Calculated properties

- Nb6FeSb2 (niobium iron antimonide) (space group P-62m): r²SCAN electronic DOS in a window of about ±0.2 eV centered on the Fermi energy 0.663 states/eV per atom, arithmetic mean of the Voigt and Reuss shear moduli 68.13 GPa, Young's modulus (Voigt–Reuss–Hill average) 181.1 GPa, C11 282.8 GPa, C12 144.8 GPa, C13 124.2 GPa
- Ca2Sn4BiSb3 (calcium tin bismuth antimonide) (space group Pm): GGA-PBEsol electronic DOS in a window of about ±0.2 eV centered on the Fermi energy 0.381 states/eV per atom
- Zr3MoRu2Si3 (zirconium molybdenum ruthenium silicide) (space group Amm2), -1.5% uniaxial strain along [001], other dimensions held: optB88-vdW (remark: doubtful: the average over energy may be far from the value at the Fermi level itself, and can even change the other way) electronic DOS in a window of about ±0.2 eV centered on the Fermi energy 0.359 states/eV per atom
- Ge2Pb2Si (space group Cm), +2% uniaxial strain along [100]: MVS (remark: doubtful: the k-mesh, or the interpolation on it, may be too coarse) electronic DOS in a window of about ±0.2 eV centered on the Fermi energy 0.138 states/eV per atom
- germanium (space group Pm-3n): r²SCAN (remark: doubtful: the k-mesh, or the interpolation on it, may be too coarse) electronic DOS in a window of about ±0.2 eV centered on the Fermi energy 0.461 states/eV per atom
- TiMnTe4 (titanium manganese telluride) (space group C2/m): r2SCAN+SOC electronic DOS in a window of about ±0.2 eV centered on the Fermi energy 0.396 states/eV per atom, highest spin magnetic moment among all atomic sites 3.707 μ_B, maximum on-site orbital magnetic moment (absolute value) 0.058 μ_B
- Ba2LuRuO6 (barium lutetium ruthenium oxide) (space group P4/mmm), on the lattice of Sr2LuRuO6: vdW-DF2 electronic DOS in a window of about ±0.2 eV centered on the Fermi energy 0.385 states/eV per atom, highest spin magnetic moment among all atomic sites 1.622 μ_B [expt.: unstrained Ba2LuRuO6 (Fm-3m): ordered moment = 2.06 μB (for Ru, by neutron diffraction)]
- intermetallic CaYLi2Pb2 (space group P-3m1): r2SCAN+SOC electronic DOS in a window of about ±0.2 eV centered on the Fermi energy 0.410 states/eV per atom
- intermetallic NbNi3 (space group P63/mmc): GGA-PBEsol electronic DOS in a window of about ±0.2 eV centered on the Fermi energy 0.555 states/eV per atom, energy difference ΔE with respect to the I4/mmm phase 7.69 meV atom⁻¹
- gray arsenic (space group R-3m), +1.5% uniaxial strain along [11-20]: BLYP (remark: doubtful: the k-mesh, or the interpolation on it, may be too coarse) electronic DOS in a window of about ±0.2 eV centered on the Fermi energy 0.084 states/eV per atom
- rock-salt indium phosphide (space group Fm-3m), +2.4% uniaxial strain along [110], other dimensions held: r²SCAN electronic DOS in a window of about ±0.2 eV centered on the Fermi energy 0.522 states/eV per atom, average vF 6.814 10⁵ m/s, strain energy per atom 5.373 meV atom⁻¹, uniaxial stress σ (positive in tension) 3.261 GPa
- Ba2ScAuSe6 (barium scandium gold selenide) (space group Fm-3m): LDA electronic DOS in a window of about ±0.2 eV centered on the Fermi energy 0.644 states/eV per atom
- orthorhombic CuO2Sr, -2.4% uniaxial strain along [001]: WC electronic DOS in a window of about ±0.2 eV centered on the Fermi energy 0.172 states/eV per atom, strain energy per atom 5.349 meV atom⁻¹, uniaxial stress σ (positive in tension) -5.115 GPa
- BiP3Y4 (space group Cmmm): r²SCAN electronic DOS in a window of about ±0.2 eV centered on the Fermi energy 0.095 states/eV per atom
- ScSe3 (scandium selenide) (space group Cmcm): mBEEF electronic DOS in a window of about ±0.2 eV centered on the Fermi energy 0.154 states/eV per atom
- Co3PdPt2 (space group Amm2): HISS electronic DOS in a window of about ±0.2 eV centered on the Fermi energy 0.274 states/eV per atom, spin polarization near EF -20.06 %, highest spin magnetic moment among all atomic sites 2.452 μ_B
- Cd2Sn2ZnSe5 (cadmium tin zinc selenide) (space group R3m), at 3 GPa: LDA electronic DOS in a window of about ±0.2 eV centered on the Fermi energy 0.103 states/eV per atom
- LaRu2Si2 (lanthanum ruthenium silicide) (space group I4/mmm), on the lattice of URu2Si2: GGA-PBEsol electronic DOS in a window of about ±0.2 eV centered on the Fermi energy 0.462 states/eV per atom
- Ni7Cu2 (space group P-31m), at 12 GPa: v2-sregTM electronic DOS in a window of about ±0.2 eV centered on the Fermi energy 1.123 states/eV per atom, spin polarization near EF -71.52 %, highest spin magnetic moment among all atomic sites 0.572 μ_B
- LaGa2Si2 (lanthanum gallium silicide) (space group P-3m1), on the lattice of LaAl2Si2: MS2 electronic DOS in a window of about ±0.2 eV centered on the Fermi energy 0.447 states/eV per atom
- intermetallic Sc3Pb7 (space group Cmmm): r²SCAN electronic DOS in a window of about ±0.2 eV centered on the Fermi energy 0.513 states/eV per atom, arithmetic mean of the Voigt and Reuss shear moduli 18.90 GPa, Young's modulus (Voigt–Reuss–Hill average) 51.08 GPa, VRH Poisson's ratio 0.351, polycrystalline longitudinal sound velocity 2.883 km/s, polycrystalline transverse sound velocity 1.380 km/s
- intermetallic Zr2NbFe2 (space group Immm): BEEF-vdW electronic DOS in a window of about ±0.2 eV centered on the Fermi energy 1.051 states/eV per atom
- intermetallic Ti6IrCu (space group Pm-3): r²SCAN electronic DOS in a window of about ±0.2 eV centered on the Fermi energy 1.299 states/eV per atom
- RaSr2PdO5 (space group Immm), +1.6% uniaxial strain along [010]: v2-sregTM electronic DOS in a window of about ±0.2 eV centered on the Fermi energy 0.241 states/eV per atom